First-principles data

DFT-r2SCAN run on Hf2Pt3Ni3 (P63/mmc) finished: unit-cell parameter a = 5.517 angstrom, cell length c = 8.839 angstrom
DFT-HSE06 run on Ta3Nb5 (P4/mmm), (110) slab, 4.6 Å thin film finished: theoretical band gap = 0.00 eV
DFT-PBEsol run on m-HfO2, Hf-site Mg (Mg(Hf)), Mg doping level: 25% finished: net μ_spin per cell = 2 μB, largest local magnetic moment (spin contribution) = 0.537 μB
DFT-r2SCAN run on TiCoNi2Al2 (Cmmm), (010) slab, 12.4 Å thin film finished: work function Φ = 4.89 eV
optB88-vdW run on Ba2As, (100) slab, film thickness ~10 Å finished: mean density of states in a window of roughly ±0.2 eV centred on EF = 0.667 states/eV per atom
DFT-r2SCAN run on YCuIn (P-62m) (remark: doubtful) finished: mean density of states in a window of roughly ±0.2 eV centred on EF = 0.413 states/eV per atom
HISS run on Ba2Pt3Zn6 (P-62m), (10-10) slab, 6.8 Å thin film finished: work function Φ = 2.65 eV
DFT-HSE06 run on MnGa2S3Te (P1), neutral S vacancy (V(S)) (site 2 of 3), 35 atoms/cell finished: theoretical width of the largest electronic gap close to EF = 2.347 eV, theoretical E_LUMO − E_HOMO = 2.347 eV, net μ_spin per cell = 25 μB, largest local magnetic moment (spin contribution) = 4.489 μB
SevenNet-0 (machine-learned potential) run on In2TaNbO8 (P2) finished: polycrystalline shear wave velocity = 2.842 km/s, θD from elastic constants = 408.6 K
HSE12s run on Ti2Si (I4/mcm), (100) slab, 6.1 Å thin film (remark: doubtful: it includes the strain energy of another functional's geometry) finished: surface energy = 2.98 J m-2
DFT-r2SCAN run on Na2AgTlF6 (R3), neutral Na vacancy (V(Na)) (site 2 of 2), 30-atom cell, chemical potentials of the pure elements finished: E_f = 4.91 eV
HISS run on ZrS2Br2 (P-1) (remark: doubtful) finished: electron effective mass = 2.60 m_0
N12 run on Ni8Cu3 (C2/m), neutral Cu vacancy (V(Cu)) (next to 2 Cu and 10 Ni), Ni-rich limit, 33-atom supercell (remark: doubtful: it includes the strain energy of another functional's geometry) finished: E_f = 1.85 eV
DFT-HSE06 run on NiCu2Al4 (I4/mmm), neutral Al-on-Ni antisite defect (Al(Ni)), 28 atoms/cell finished: mean density of states in a window of roughly ±0.4 eV centred on EF = 0.209 states/eV per atom
DFT-PBEsol run on BeZnS2 (Cm), (11-20) slab, 3.6 Å thin film finished: surface energy = 0.43 J m-2
MACE-MPA-0 (machine-learned potential) run on Mn4AuC2As (P-6m2) (remark: without LO-TO splitting) finished: highest optical phonon frequency at Γ = 459 1/cm
DFT-HSE06 run on zinc-blende HgSe (F-43m), Hg-site Li (Li(Hg)), Li doping level: 6.25% finished: theoretical E_LUMO − E_HOMO = 0.000 eV
r²SCAN+D3(BJ)+SOC run on Ta2WMo2Si3 (C2/c), neutral Mo-on-Si antisite defect (Mo(Si)) (next to 4 Mo, 2 Si and 4 Ta), 32-atom cell, chemical potentials of the pure elements (remark: doubtful: it includes the strain energy of another functional's geometry) finished: E_f = 3.09 eV
DFT-r2SCAN run on Sc7Rh2Se2, (010) slab, about 14 Å thick, orientation given in the ordered crystal's axes, with ruthenium in place of the outermost rhodium finished: work function Φ = 3.79 eV
SevenNet-0+D3(BJ) (machine-learned potential) run on Zn8SSe7 (R3m), neutral S-on-Se antisite defect (S(Se)) (site 1 of 7), 48-atom cell, chemical potentials of the pure elements finished: E_f = -0.33 eV
rVV10 run on Sn2Te2Se (R-3m) finished: ΔEf = -0.26 eV/atom
DD-r²SCANH run on Ruddlesden–Popper Sr3Ti2O7 (I4/mmm), Sn substituting for Ti, 1 in 8 finished: theoretical width of the largest electronic gap close to EF = 4.107 eV, theoretical E_LUMO − E_HOMO = 4.107 eV [experiment: undoped Sr3Ti2O7 (I4/mmm): band gap 3.14 eV (powder, UV-visible diffuse reflectance)]
PET-OMAD-S+D3(BJ) (machine-learned potential) run on Cu4Hg2Ge2Te3S5 (Pm) finished: ΔEf = -0.21 eV/atom
HISS run on Ir2NiGe4, (001) slab, ≈11-Å-thick layer, indices in the ordered crystal's lattice basis finished: theoretical band gap = 0.00 eV